Formula, Space group, Case, experiment, Functional, Remark, Result
cubic manganese hexafluorozirconate, -, "(001) biaxial strain, ε = -1%", -, hybrid DFT (HSE06), -, "largest spin moment on one atom 4.460 μB; energy relative to the unstrained cell 2.112 meV/atom; mean in-plane stress, positive in tension -1.991 GPa"
CsVSSe2, P-1, -, -, vdW-DF2, -, largest spin moment on one atom 0.974 μB
InFeBr6, P-1, -, -, DFT-PBEsol, doubtful: the result may have an error that comes from the set-up or the analysis, largest spin moment on one atom 3.678 μB
Ba2OsBiO6, R-3, at 6 GPa, -, DFT (r2SCAN), not the ground state, largest spin moment on one atom 1.604 μB
CoCu, Pm-3m, -, -, DFT-PBEsol, -, largest spin moment on one atom 1.407 μB
LiCrSe2, R3m, -, -, PBEsol+SOC, -, "largest spin moment on one atom 2.977 μB; largest orbital moment on one atom, in size 0.003 μB"
Ba2SrMn2O8, R-3m, -, -, MGGAC, -, largest spin moment on one atom 1.714 μB
HfVBr6, P-31m, -, -, optPBE-vdW, -, largest spin moment on one atom 2.440 μB
Cu2RuBr6, R-3, -, -, optB88-vdW, -, largest spin moment on one atom 0.739 μB
NiPtF6, R-3, -, -, PBEsol+SOC, -, "largest spin moment on one atom 1.608 μB; largest orbital moment on one atom, in size 0.113 μB"
Na2MnSnS4, I-4, -, -, r²SCAN+rVV10, doubtful: it relaxed to a cell whose proportions differ from the given one's by over 8%, largest spin moment on one atom 4.313 μB
LiLu2RuO6, P21/c, -, -, DFT-PBEsol, -, largest spin moment on one atom 1.617 μB
NaTbO2, I41/amd, "under biaxial strain of +1% in the (001) plane, other dimensions fixed", -, HISS, -, "largest spin moment on one atom 5.909 μB; energy relative to the unstrained cell 2.786 meV/atom; mean in-plane stress, positive in tension 3.137 GPa"
RuNO2F6, Cmmm, at 6 GPa, -, rVV10, doubtful: it relaxed to a cell whose proportions differ from the given one's by over 8%, largest spin moment on one atom 1.740 μB
MgLu2CoO6, R-3, -, -, DFT (r2SCAN), -, largest spin moment on one atom 0.843 μB
gadolinium fluorosulfide, P4/nmm, -, -, B3LYP, -, largest spin moment on one atom 6.855 μB
LuFeNO, P4/mmm, -, -, r²SCAN+rVV10, -, largest spin moment on one atom 3.512 μB
BaCu3O4, Cmmm, +1.5% uniaxial deformation along [001], -, DFT (r2SCAN), -, "largest spin moment on one atom 0.567 μB; energy relative to the unstrained cell 0.655 meV/atom; uniaxial stress, positive in tension 0.935 GPa"
InMnVF6, P312, -, -, DFT (LDA), -, largest spin moment on one atom 4.509 μB
CaMo2O4, I41/amd, "+3.6% uniaxial strain along [100], other dimensions held", -, LAK, -, largest spin moment on one atom 2.286 μB
Eu4SeTe3, R-3m, -, -, r²SCAN+SOC, -, "largest spin moment on one atom 6.525 μB; largest orbital moment on one atom, in size 0.202 μB"
manganese niobate, C2/m, -, -, WC, -, largest spin moment on one atom 4.581 μB
MgNiO2, I41/amd, "(001) biaxial strain, ε = -1%", -, DFT (r2SCAN), not the ground state, "largest spin moment on one atom 1.686 μB; energy relative to the unstrained cell 2.329 meV/atom; mean in-plane stress, positive in tension -4.160 GPa"
rhombohedral perovskite lanthanum chromite, -, -, "LaCrO3 (Pnma): ordered moment 2.49 μB (powder, for Cr, neutron diffraction)", DFT (r2SCAN), not the ground state, largest spin moment on one atom 2.372 μB